Q: What does anisotropic Eliashberg theory in r2SCAN give for HfTiPt₆ [#194]?
A: The r2SCAN superconducting critical temperature from the anisotropic Eliashberg equations is 0.0 K.

Task: estimate the anisotropic Eliashberg theory in r2SCAN result for Y₂PaRu₂ [#15].
Answer: r2SCAN superconducting critical temperature from the anisotropic Eliashberg equations 10.5 K

Q: What does anisotropic Eliashberg theory in r2SCAN give for Tb2ScSe3 [P-3m1]?
A: The r2SCAN superconducting critical temperature from the anisotropic Eliashberg equations is 6.8 K.

Q: What does anisotropic Eliashberg theory in r2SCAN give for Hf₂Zr₃Ir₃ [#193]?
A: The r2SCAN superconducting critical temperature from the anisotropic Eliashberg equations is 3.5 K.

Q: What does anisotropic Eliashberg theory in r2SCAN give for Ba6IrAu [Fdd2]?
A: The r2SCAN superconducting critical temperature from the anisotropic Eliashberg equations is 0.0 K.

Task: estimate the anisotropic Eliashberg theory in r2SCAN result for Tb₂Al [#62].
Answer: r2SCAN superconducting critical temperature from the anisotropic Eliashberg equations 1.4 K

Task: estimate the anisotropic Eliashberg theory in r2SCAN result for Pt₃Al₅Ge [#156].
Answer: r2SCAN superconducting critical temperature from the anisotropic Eliashberg equations 0.6 K

In experiments on PdTe (P63/mmc), the superconducting temperature is 3.85 K (NiAs type, depends on preparation and exact stoichiometry).
Task: estimate the anisotropic Eliashberg theory in r2SCAN result for NiAs-type palladium monotelluride.
Answer: r2SCAN superconducting critical temperature from the anisotropic Eliashberg equations 4.2 K

Q: What does anisotropic Eliashberg theory in r2SCAN give for Co₂Be₉Al [#115]?
A: The r2SCAN superconducting critical temperature from the anisotropic Eliashberg equations is 0.0 K.

Q: What does anisotropic Eliashberg theory in r2SCAN give for Nb₂B₂C [#187]?
A: The r2SCAN superconducting critical temperature from the anisotropic Eliashberg equations is 9.9 K.

Task: estimate the anisotropic Eliashberg theory in r2SCAN result for LuSc₃Mo₄C₈ [#164].
Answer: r2SCAN superconducting critical temperature from the anisotropic Eliashberg equations 42.4 K

Q: What does anisotropic Eliashberg theory in r2SCAN give for BaAu [#63]?
A: The r2SCAN superconducting critical temperature from the anisotropic Eliashberg equations is 0.1 K.

Q: What does anisotropic Eliashberg theory in r2SCAN give for Hf₃Be₄C₅ [#166]?
A: The r2SCAN superconducting critical temperature from the anisotropic Eliashberg equations is 0.0 K.

Q: What does anisotropic Eliashberg theory in r2SCAN give for Zn₃GaAl₅ [#156]?
A: The r2SCAN superconducting critical temperature from the anisotropic Eliashberg equations is 0.9 K.

In experiments on NbC (Fm-3m), the superconducting temperature is 11.5 K (by magnetic susceptibility, on a single crystal).
Task: estimate the anisotropic Eliashberg theory in r2SCAN result for cubic columbium carbide.
Answer: r2SCAN superconducting critical temperature from the anisotropic Eliashberg equations 16.8 K

Q: What does anisotropic Eliashberg theory in r2SCAN give for Y₂Mg₂Ru [#139]?
A: The r2SCAN superconducting critical temperature from the anisotropic Eliashberg equations is 0.0 K.